GGA-PBEsol gives trigonal Zr2TaC3 in P-3m1, No. 164 a density of 9.168 g/cm³, a mean distance to the nearest neighbour of 2.274 Å, a lattice constant a of 3.240 Å, a lattice constant c of 7.960 Å and a mean distance from the Ta site to its 6 nearest neighbours of 2.242 Å.
Experiment gives Li2RhGa (F-43m) a = 6.032 Å (diffraction). GGA-PBEsol predicts that cubic Li2RhGa in F-43m, No. 216 has a density of 5.980 g/cm³, a mean distance to the nearest neighbour of 2.562 Å, a lattice constant a of 5.917 Å and a mean distance from the Rh site to its 8 nearest neighbours of 2.562 Å.
GGA-PBEsol gives trigonal TaMoN in P3m1, No. 156 a density of 12.72 g/cm³, a mean distance to the nearest neighbour of 2.120 Å, a lattice constant a of 3.068 Å, a lattice constant c of 4.655 Å and a mean distance from the Ta site to its 3 nearest neighbours of 2.137 Å.
Experiment gives NbC (Fm-3m) a density of 7.8 g/cm³ (face-centred cubic) and a = 4.467 Å (X-ray diffraction). GGA-PBEsol predicts that rocksalt niobium carbide has a density of 7.922 g/cm³, a mean distance to the nearest neighbour of 2.224 Å, a lattice constant a of 4.447 Å and a mean distance from the Nb site to its 6 nearest neighbours of 2.224 Å.
When AlP (cubic, F-43m) is measured, the density is 2.4 g/cm³ (300 K). GGA-PBEsol gives tetragonal aluminum phosphide in I-4m2, No. 119 a density of 2.355 g/cm³, a mean distance to the nearest neighbour of 2.367 Å and a mean distance from Al to its 4 nearest neighbours of 2.367 Å.
GGA-PBEsol predicts that L12 PtCu3 (-1.2% uniaxial deformation along [001]) has a density of 13.00 g/cm³, a mean distance to the nearest neighbour of 2.585 Å, a shortest distance from Pt to its first shell of neighbours of 2.585 Å, a longest distance from Pt to its first shell of neighbours of 2.607 Å and a mean transverse strain of 0.524 %.
GGA-PBEsol predicts that tetragonal LiLa in P4/mmm, No. 123 has a density of 4.363 g/cm³, a mean distance to the nearest neighbour of 3.328 Å, a mean distance from La to its 12 nearest neighbours of 3.417 Å and a mean distance from Li to its 12 nearest neighbours of 3.417 Å.
GGA-PBEsol predicts that tetragonal TaSiC2 in P-4m2, No. 115 has a density of 7.915 g/cm³, a mean distance to the nearest neighbour of 1.962 Å, a lattice constant a of 3.204 Å, a lattice constant c of 4.762 Å and a mean distance from the Ta site to its 4 nearest neighbours of 2.071 Å.
GGA-PBEsol predicts that hexagonal PtRhCu6 in P-6m2, No. 187 has a density of 11.59 g/cm³, a mean distance to the nearest neighbour of 2.555 Å, a lattice constant a of 5.177 Å, a lattice constant c of 4.192 Å and a mean distance from the Pt site to its 12 nearest neighbours of 2.592 Å.
GGA-PBEsol predicts that tetragonal Ti2CN in P4/mmm, No. 123 has a density of 5.282 g/cm³, a mean distance to the nearest neighbour of 2.123 Å, a mean distance from C to its 6 nearest neighbours of 2.123 Å and a mean distance from N to its 6 nearest neighbours of 2.123 Å.
Experiment gives RhAl (Pm-3m) a density of 8.1 g/cm³ (X-ray) and a = 2.981 Å (B2). GGA-PBEsol gives B2 rhodium aluminide a density of 8.216 g/cm³, a mean distance to the nearest neighbour of 2.574 Å, a lattice constant a of 2.972 Å and a mean distance from Rh to its 8 nearest neighbours of 2.574 Å.
Experimentally, TaP (NbAs type, I41md) has a density of 10.9 g/cm³. GGA-PBEsol predicts that hexagonal tantalum phosphide in P-6m2, No. 187 has a density of 11.35 g/cm³, a mean distance to the nearest neighbour of 2.519 Å, a lattice constant a of 3.285 Å, a lattice constant c of 3.316 Å and a mean distance from the P site to its 6 nearest neighbours of 2.519 Å.
GGA-PBEsol predicts that SiGeO4 in I41md has a density of 5.275 g/cm³, a mean distance to the nearest neighbour of 1.789 Å, a lattice constant a of 6.102 Å, a lattice constant c of 5.570 Å, a mean distance from Ge to its 6 nearest neighbours of 1.878 Å and a mean distance from Si to its 6 nearest neighbours of 1.804 Å.
As measured, Pd2Al3 (P-3m1) has a density of 6.132 g/cm³ (X-ray) and a = 4.21, c = 5.15 Å. GGA-PBEsol predicts that delta-Pd2Al3 has a density of 6.185 g/cm³, a mean distance to the nearest neighbour of 2.532 Å, a lattice constant a of 4.200 Å, a lattice constant c of 5.163 Å and a mean distance from the Pd site to its 11 nearest neighbours of 2.678 Å.
GGA-PBEsol predicts that trigonal InTiAlP3 in P3m1, No. 156 has a density of 3.500 g/cm³, a mean distance to the nearest neighbour of 2.410 Å, a lattice constant a of 3.967 Å, a lattice constant c of 9.839 Å and a mean distance from the Ti site to its 4 nearest neighbours of 2.425 Å.
Experiment gives Ge (Fd-3m) a density of 5.33 g/cm³ (300 K, intrinsic). GGA-PBEsol gives β-tin Ge in I41/amd a density of 6.576 g/cm³, a mean distance to the nearest neighbour of 2.656 Å, a lattice constant a of 5.125 Å, a lattice constant c of 2.793 Å and a shortest distance from Ge to another atom of 2.656 Å.